At the MACE-MPA-0 (machine-learned potential) level, CuGaCr2Se6 (space group R3, #146) ([0001] axis strained uniaxially by +1%) shows an atomic volume of 21 Å³/atom.
According to rev-vdW-DF2, Fe2Pt3 (space group R-3m) (spins ferromagnetic) (remark: doubtful) has an atomic volume of 14 Å³/atom.
At the AM05 level, ordered Zr0.25Ti0.75O2 (space group P2, #3) shows an atomic volume of 11 Å³/atom.
At the PET-OMat-S (machine-learned potential) level, Ag2Li2Ta3NbO12 (space group R3) shows an atomic volume of 12 Å³/atom.
According to DFT (PBEsol), Sb2SC (space group P63/mmc, #194) has an atomic volume of 18 Å³/atom.
At the PET-OMat-S (machine-learned potential) level, PtCu2Al3 (space group Fmm2, #42) (at p = 1.5 GPa) shows an atomic volume of 14 Å³/atom.
According to DFT-LDA, In2Al2N3P (space group Pmm2) (+3% uniaxial strain along [100]) has an atomic volume of 15 Å³/atom.
In experiments on unstrained FeAsS (P21/c), the volume is 14.62 Å³/atom (diffraction). At the PET-OMAD-S (machine-learned potential) level, arsenopyrite (iron arsenic sulfide) (-0.75% isotropic strain within the (001) plane) shows an atomic volume of 14 Å³/atom.